First-principles data

According to WC, Ti3AlN in Pm-3m (+1.5% biaxial strain in the (001) plane) has a calculated band gap E$_{g}$ of 0.0 eV.

At the HSE06@PBE level, CuAu-ordered GaAlAs2 in P-4m2 (+1.5% uniaxial strain along [100]) shows a calculated band gap E$_{g}$ of 1.7 eV.

According to HSEsol, cuprite (Cu$_{2}$O) (+3% [111] uniaxial strain, lateral dimensions fixed) has a calculated band gap E$_{g}$ of 1.9 eV. In experiments on unstrained Cu2O (cuprite, Pn-3m), the band gap is 2.1 eV.

At the r²SCAN level, vacancy-ordered double perovskite SnCs$_{2}$Cl$_{6}$ shows a calculated band gap E$_{g}$ of 3.2 eV. When it is measured, the optical gap is 4.89 eV (powder, diffuse reflectance).

According to LDA, cubic GeCo in Pm$\bar{3}$m, #221 (ferromagnetic (001) planes stacked antiferromagnetically) has a calculated band gap E$_{g}$ of 0.0 eV. Experimentally, GeCo (P213) has a band gap of 0 eV (metallic, no gap).

According to PBE, monoclinic ordered MgS$_{0.5}$Se$_{0.5}$ in Cm, #8 has a calculated band gap E$_{g}$ of 2.8 eV.

At the HSE06 level, monoclinic MgGeN$_{2}$ in P2$_{1}$/c, #14 (under biaxial strain of +1% in the (010) plane) shows a calculated band gap E$_{g}$ of 3.7 eV. Experimentally, MgGeN2 (Pna21) has a band gap of 4.28 eV (film, optical transmittance).

At the PBEsol level, rock-salt LaN (under biaxial strain of +1% in the (001) plane) shows a calculated band gap E$_{g}$ of 0.0 eV.

According to r²SCAN, rhombohedral PbFe$_{2}$ZrO$_{6}$ (lead iron zirconium oxide) in R3, #146 has a calculated band gap E$_{g}$ of 1.5 eV.

At the PBEsol level, B2 MgAu shows a calculated band gap E$_{g}$ of 0.0 eV.

According to HSE06@PBE, ferruccite (NaBF4) in Cmcm (-0.5% biaxial strain in the (100) plane) has a calculated band gap E$_{g}$ of 10.4 eV.

According to HSE03, a 2D form of InGaSe$_{3}$ (indium gallium selenide) has a calculated band gap E$_{g}$ of 1.0 eV.

At the r²SCAN level, rhombohedral PbB$_{2}$GeO$_{6}$ in R$\bar{3}$, #148 (under biaxial strain of +1.5% in the (0001) plane) shows a calculated band gap E$_{g}$ of 4.1 eV.

According to HSE06, tetragonal Mg$_{2}$RbAsSe in I$\bar{4}$m2, #119 (under biaxial strain of -1.5% in the (001) plane) has a calculated band gap E$_{g}$ of 1.5 eV.

At the HSE06 level, tetragonal TiPbO$_{3}$ in P4mm, #99 (under biaxial strain of +2.4% in the (001) plane) shows a calculated band gap E$_{g}$ of 2.8 eV.

According to PBE+D3, Ge5Sn3 in P3m1 has a calculated band gap E$_{g}$ of 0.0 eV.